Simulation summary

At the r2SCAN level, CsAg3S2 (C2/m) shows a theoretical smallest direct gap of 0.771 eV. According to r2SCAN, In<sub>3</sub>P<sub>2</sub>As(100) surface (Imm2, No. 44) (film 4.2 angstroms in thickness) has a theoretical smallest direct gap of 2.058 eV. At the HSEsol level, ordered Zr<sub>0.5</sub>Ti<sub>0.5</sub>O<sub>2</sub>(100) surface (I-4m2, No. 119) (film 3.9 angstroms in thickness) shows a theoretical smallest direct gap of 5.569 eV. In experiments on bulk Zr0.5Ti0.5O2 (alloy, Pbcn), the band gap is 3.65 eV (diffuse reflectance at room temperature). According to HSE06@PBE, CaMgGe (F-43m) has a theoretical smallest direct gap of 1.612 eV. At the PBEsol level, Mg<sub>2</sub>ZnO<sub>3</sub>(10-10) surface (P-3m1, No. 164) (film 5.2 angstroms in thickness) shows a theoretical smallest direct gap of 1.319 eV. According to PBE, Si(001) surface (Ia-3, No. 206) (film thickness: 10.0 Å, termination: H) has a theoretical smallest direct gap of 0.417 eV. Measurements on bulk Si (BC8, Ia-3) find a band gap of 0.03 eV (direct). According to r2SCAN, InGaAlAs<sub>3</sub> (P3m1, No. 156) has a theoretical smallest direct gap of 0.633 eV. According to PBE0@PBE, the (010) surface of beta-Ga2Se3 (Cc) (17.5 Å film) has a theoretical smallest direct gap of 2.881 eV. Measurements on bulk Ga2Se3 (β, Cc) find a band gap of 1.98 eV (300 K, electrical). At the PBE+U+D3(BJ) level, Cu<sub>2</sub>InAlO<sub>4</sub>(11-20) surface (P-3m1, No. 164) (film 6.2 angstroms in thickness) shows a theoretical smallest direct gap of 0.702 eV. At the PBE level, gamma-TaNO shows a theoretical smallest direct gap of 2.539 eV. Experimentally, TaNO (C2/m) has a smallest direct gap of 2.59 eV (powder, optical). According to HSE06@PBE, wurtzite GaN(10-10) surface (film 8.3 angstroms in thickness) has a theoretical smallest direct gap of 2.864 eV. Measurements on bulk GaN (hexagonal, P63mc) find a band gap of 3.44 eV (298 K). According to r2SCAN+D4, CdSiBi<sub>2</sub>(110) surface (I-42d, No. 122) (film 11.5 angstroms in thickness) has a theoretical smallest direct gap of 0.493 eV. At the PBE level, the (010) surface of MgLa2TiO6 (P21/c) (8.5 Å film) shows a theoretical smallest direct gap of 3.072 eV. At the PBEsol level, 2H-SiC(10-10) surface (P6<sub>3</sub>mc, No. 186) (film thickness: 16.0 Å, termination: H) shows a theoretical smallest direct gap of 2.779 eV. Experiment gives bulk SiC (cubic, F-43m) a smallest direct gap of 6.0 eV (300 K). At the r2SCAN+rVV10 level, ordered W<sub>0.5</sub>Mo<sub>0.5</sub>Se<sub>2</sub> (Pmma, No. 51) shows a theoretical smallest direct gap of 1.339 eV. Experiment gives W0.5Mo0.5Se2 (alloy, P63/mmc) a smallest direct gap of 1.6 eV (80 K, reflectance). At the r2SCAN level, NaLaO2 (R-3m) shows a theoretical smallest direct gap of 4.915 eV. According to PBE, ordered Mg<sub>0.75</sub>Zn<sub>0.25</sub>O(110) surface (P4/mmm, No. 123) (film 6.3 angstroms in thickness) has a theoretical smallest direct gap of 3.177 eV. According to HSE06@PBE, t-ZrO<sub>2</sub> has a theoretical smallest direct gap of 6.172 eV. When ZrO2 (tetragonal, P42/nmc) is measured, the smallest direct gap is 5.87 eV (film, nanostructure, 5 nm layers in Al2O3 nanolaminate, Al2O3 absorption subtracted, optical transmission and reflection). According to HSEsol, a sheet of BiSb3Te6 (Pm) (2 layers) has a theoretical smallest direct gap of 0.662 eV. Experimentally, bulk BiSb3Te6 (alloy, R-3m) has a band gap of 0.17 eV (FTIR absorption edge). According to HSE06@PBE, a 2D form of GaAsP<sub>2</sub>Se<sub>6</sub> (R3, No. 146) (2 layers thick) has a theoretical smallest direct gap of 1.607 eV. According to HSE06@PBE, a 2D form of GaTe (R3m, No. 160) (1L) has a theoretical smallest direct gap of 2.644 eV. As measured, GaTe (P63/mmc) has a smallest direct gap of 1.45 eV (film, optical transmission). According to PBE0@PBE, a 2D form of ordered GaTe<sub>0.5</sub>Se<sub>0.5</sub> (Cm, No. 8) (2 layers thick) has a theoretical smallest direct gap of 2.781 eV. In the lab, GaTe0.5Se0.5 (alloy, monoclinic, C2/m) shows a band gap of 1.8 eV (nanostructure, photoluminescence). At the PBEsol level, Pb<sub>4</sub>SnSeTe<sub>4</sub>(11-20) surface (R3m, No. 160) (film 9.1 angstroms in thickness) shows a theoretical smallest direct gap of 0.775 eV. According to PBEsol, cubic AlN(110) surface (F-43m, No. 216) (film 15.5 angstroms in thickness) has a theoretical smallest direct gap of 2.820 eV. In the lab, AlN (F-43m) shows a smallest direct gap of 5.93 eV (film, spectroscopic ellipsometry). According to r2SCAN, LaScAl<sub>2</sub>O<sub>6</sub>(100) surface (Imm2, No. 44) (film 10.7 angstroms in thickness) (remark: doubtful: the cells may differ in a second way, such as a distortion that only some of them made, so their differences needn't come from the stated change) has a theoretical smallest direct gap of 4.075 eV. At the LAK level, the (100) surface of stishovite (SiO<sub>2</sub>) (film 14.7 angstroms in thickness) shows a theoretical smallest direct gap of 5.490 eV. In the lab, bulk SiO2 (P42/mnm) shows an optical gap of 8.75 eV (single crystal, 290 K, optical absorption threshold). According to HSE06@PBE, B1 YN(001) surface (film 7.4 angstroms in thickness) has a theoretical smallest direct gap of 1.487 eV. In experiments on bulk YN (Fm-3m), the smallest direct gap is 1.45 eV (powder, optical absorption edge). At the HSE03 level, GeSc<sub>2</sub>Se<sub>2</sub>Te<sub>2</sub>(100) surface (Imm2, No. 44) (film 8.6 angstroms in thickness) shows a theoretical smallest direct gap of 0.937 eV. At the HSE06@PBE level, Sr<sub>2</sub>MgB<sub>2</sub>S<sub>6</sub>(100) surface (C2/m, No. 12) (film 4.8 angstroms in thickness) shows a theoretical smallest direct gap of 3.062 eV. At the WC level, ordered ZnSe<sub>0.5</sub>Te<sub>0.5</sub>(11-20) surface (P3m1, No. 156) (film 8.2 angstroms in thickness) shows a theoretical smallest direct gap of 2.020 eV. In the lab, bulk ZnSe0.5Te0.5 (alloy, F-43m) shows a band gap of 2.12 eV. According to PBEsol, ordered Al<sub>0.5</sub>In<sub>0.5</sub>N(11-20) surface (R3m, No. 160) (film 8.2 angstroms in thickness) has a theoretical smallest direct gap of 0.860 eV. Experimentally, Al0.5In0.5N (alloy, wurtzite, P63mc) has an optical gap of 2.56 eV (film, sputtered on sapphire, degenerate n-type 10^20-10^21 cm-3, Burstein-Moss shifted). According to HSE06, Al<sub>5</sub>GaN<sub>6</sub> (P31m, No. 157) has a theoretical smallest direct gap of 5.191 eV.